hybrid DFT (HSE06) run on ordered Mg₀.₅Hg₀.₅O [R3̄m] finished: calculated minimum direct band gap = 3.68 eV
r2SCAN+rVV10 run on RhBiTe [P2₁/c] finished: D_calc = 10.06 g/cc, formation energy ΔE_cp relative to the most competing phases = 15 meV per atom, cohesive energy E_c = 4.05 eV per atom, total DOS at the Fermi energy = 0.22 per eV per atom [experimental value: RhBiTe (pyrite type): density 10.61 g/cm³ (298 K, X-ray density)]
HSE06 defect energies in mass action run on 4H-SiC, doped with 10^19.1 cm⁻³ B, grown at 2200 °C with anion share 1 and 10^−1 bar of hydrogen (remark: hydrogen from H2 or its compound with the anion, whichever gives it the lower chemical potential) finished: base-10 logarithm of the hole concentration per cm³ = 17.71, log10 of the solid solubility limit in atoms/cm³ = 19.49, chemical potential excess over saturation = -0.325 eV
VASP (PBEsol) run on BP, doped with 10^20.35 cm⁻³ C, grown at 1100 °C with anion share 0 and 10^−1 bar of hydrogen, annealed at 700 °C finished: base-10 logarithm of the hole concentration per cm³ = 20.00, acceptor ionization energy = 0.0616 eV, log10 of the compensating charge density in e/cm³ = 19.79, chemical potential excess over saturation = 0.823 eV
r2SCAN+rVV10 run on (107) Ce₄Li₂N₄S₃ surface [I4/mmm] finished: surface energy per unit area = 0.93 J/m²
ΔSCF r2SCAN with transition dipole from the orbitals run on NV⁻ in diamond at (−0.4, −0.4, 0)% strain finished: radiative lifetime τ_rad = 19.6 ns
VASP (PBE, rigid bands) run on CN|Ge2|CH3 at −2.5% strain with 22×10¹² holes per cm² finished: energy-gap Stark shift = 0 meV, gate bias = -5.77 V, capacitance-equivalent SiO₂ thickness = 1.75 nm
DFT (r2SCAN) run on SnPt₂Mg₂Si [Pmc2₁] finished: cell volume per atom = 17.8 Å3/atom
DFT (r2SCAN) run on CaHf2Pd2 [I4/mmm] finished: total magnetic moment per atom = 0.00 Bohr magnetons per atom
Our DFT code (r2SCAN) run on BAs containing 10^18.73 Be atoms/cm³, grown at 900 °C and anion richness 0.5 (0 = anion-poor, 1 = anion-rich) finished: base-10 logarithm of the hole concentration per cm³ = 18.73, acceptor ionization energy = 0.0464 eV, log10 of the solid solubility limit in atoms/cm³ = 19.52, chemical potential excess over saturation = -0.366 eV
VASP (PBEsol with hybrid band edges) run on GaAs, doped with 10^17 cm⁻³ Zn, grown at 650 °C with anion share 0.3 finished: base-10 logarithm of the hole concentration per cm³ = 16.98, log10 of the solid solubility limit in atoms/cm³ = 19.24, chemical potential excess over saturation = -0.827 eV
r2SCAN+rVV10 run on calcite-type GaBO3 [R-3c] finished: electron band mass = 0.59 m0
DFT-PBE run on PtBaLiGe [P2₁/m] finished: total magnetic moment per atom = 0.00 Bohr magnetons per atom
r2SCAN+rVV10 run on Th₃BS [P3m1] finished: formation energy from the elements = -0.80 eV per atom
r2SCAN+rVV10 run on molybdenum trioxide (MoO₃) [Ama2] finished: cell volume per atom = 12.4 Å3/atom [experimental value: MoO3 (Pnma): volume 12.69 Å³/atom (diffraction)]
r2SCAN+rVV10 run on Ga₂BeBr₄ [P2₁] finished: hole effective mass in the heaviest direction = 2.42 m0, vertical energy spacing from the valence band edge to the next band below = 0.10 eV, minimum interband spacing to the next-higher band over near-edge electron states = 0.11 eV, minimum VB1–VB2 splitting over states near the VBM = 0.06 eV, energy of the lowest opposite-spin conduction state above the conduction band minimum = 0.00 eV, energy separation between the VBM and the opposite-spin valence band edge = 0.00 eV